Calculated properties

Calculations on Al$_{3}$PAsSb in P3m1 ((0001) in-plane biaxial strain of -4.5%) with r2SCAN meta-GGA yield an average volume per atom of 23 Å³ per atom. Calculations on PdCo$_{2}$Ni in P2$_{1}$/m ((100) in-plane biaxial strain of +1%) with PET-OMat-S (machine-learned potential) yield an average volume per atom of 12 Å³ per atom. Calculations on TaMoSe$_{4}$ in P$\bar{6}$m2 with rev-vdW-DF2 yield an average volume per atom of 21 Å³ per atom. With DFT (PBEsol), we obtain for CaZnPt$_{2}$F$_{12}$ in P$\bar{1}$ an average volume per atom of 13 Å³ per atom. With DFT (PBEsol), we obtain for AlInGa2O6 in P-3m1 an average volume per atom of 11 Å³ per atom. Calculations on CdHgSSe in P3m1 with DFT-LDA yield an average volume per atom of 26 Å³ per atom. Calculations on BaTe$_{2}$ in I4/mcm ((001) in-plane biaxial strain of +1%) with PET-OMAD-S (machine-learned potential) yield an average volume per atom of 38 Å³ per atom. With r2SCAN meta-GGA, we obtain for Mg$_{3}$PAs in Pmm2 ((001) in-plane biaxial strain of +3%) an average volume per atom of 24 Å³ per atom. Calculations on anti-K2NiF4-type Sr$_{4}$Sb$_{2}$O with MACE-MPA-0 (machine-learned potential) yield an average volume per atom of 31 Å³ per atom. Calculations on Cd$_{2}$ZnSeTe$_{2}$ in P3m1 ((0001) in-plane biaxial strain of -0.75%) with DFT (PBE) yield an average volume per atom of 32 Å³ per atom. With MACE-MPA-0+D3(BJ) (machine-learned potential), we obtain for Pb3ZrTi2O9 in Cm an average volume per atom of 14 Å³ per atom. Calculations on Nb3CN2 in Immm with DFT (PBE) yield an average volume per atom of 11 Å³ per atom. With DFT (PBE), we obtain for LiZnBiS$_{4}$ in I$\bar{4}$ (under 0.5 GPa pressure) an average volume per atom of 25 Å³ per atom. With DFT (PBEsol), we obtain for HfSn$_{3}$O$_{8}$ in P2/m an average volume per atom of 12 Å³ per atom. Calculations on CdSnN$_{2}$ in R3m with rev-vdW-DF2 yield an average volume per atom of 17 Å³ per atom. With MACE-MPA-0 (machine-learned potential), we obtain for TiO$_{2}$-II (uniaxially strained by +0.5% along [001]) an average volume per atom of 11 Å³ per atom. Measurements on unstrained TiO2 (P42/mnm) find a volume of 10.38 Å³/atom (diffraction). With rigid-ion Morse (force field), we obtain for anatase-type ZrO$_{2}$ (uniaxially strained by -2.25% along [001]) an average volume per atom of 14 Å³ per atom. In experiments on unstrained ZrO2 (P21/c), the volume is 11.88 Å³/atom (diffraction). With DFT-LDA, we obtain for MnFe$_{3}$ in P$\bar{6}$m2 an average volume per atom of 10 Å³ per atom. Calculations on HfSnTi2O8 in P2 with r2SCAN meta-GGA yield an average volume per atom of 13 Å³ per atom. Calculations on ZnGeN$_{2}$ in R3m with PET-OMAD-S (machine-learned potential) yield an average volume per atom of 11 Å³ per atom. Experiment gives ZnGeN2 (Pna21) a volume of 11.40 Å³/atom (diffraction). With DFT (PBEsol), we obtain for BaSnO$_{2}$S in P4/mmm an average volume per atom of 18 Å³ per atom. Calculations on Pd$_{3}$Ag$_{3}$Sn$_{2}$ in Pmm2 ((100) in-plane biaxial strain of -0.8%) with DFT (PBEsol) yield an average volume per atom of 17 Å³ per atom. With PET-OMat-S (machine-learned potential), we obtain for ordered Ta$_{0.25}$Nb$_{0.75}$N in R$\bar{3}$m an average volume per atom of 11 Å³ per atom. Calculations on MgS in P63mc with PET-MAD-S 1.6 (machine-learned potential) yield an average volume per atom of 23 Å³ per atom. Experiment gives MgS (Fm-3m) a volume of 17.61 Å³/atom (diffraction). With DFT (PBEsol), we obtain for MgHgZnO3 in P3m1 an average volume per atom of 13 Å³ per atom. With r²SCAN+SOC, we obtain for SnSi4 in C2/m an average volume per atom of 23 Å³ per atom. With DFT-LDA, we obtain for InS in R3m an average volume per atom of 25 Å³ per atom. When InS (Pnnm) is measured, the volume is 23.29 Å³/atom (diffraction). With PET-OMat-S (machine-learned potential), we obtain for ZrTa$_{5}$C$_{6}$ in P$\bar{3}$m1 ((0001) in-plane biaxial strain of -2%) an average volume per atom of 11 Å³ per atom. Calculations on PbZn$_{4}$Se$_{3}$Te$_{2}$ in R3m with DFT (PBEsol) yield an average volume per atom of 27 Å³ per atom. With DFT (PBEsol), we obtain for La$_{2}$RuAlO$_{6}$ in P4/mmm (under 6 GPa pressure) an average volume per atom of 11 Å³ per atom. With DFT (PBE), we obtain for MnNbAs$_{2}$ in P$\bar{3}$m1 ((0001) in-plane biaxial strain of -2%) (remark: doubtful: it relaxed to a cell whose proportions differ from the given one's by over 8%) an average volume per atom of 17 Å³ per atom. With DFT (PBEsol), we obtain for hexagonal-diamond Ge in P6$_{3}$/mmc an average volume per atom of 23 Å³ per atom. Experiment gives Ge (Fd-3m) a volume of 22.63 Å³/atom (298 K, diffraction).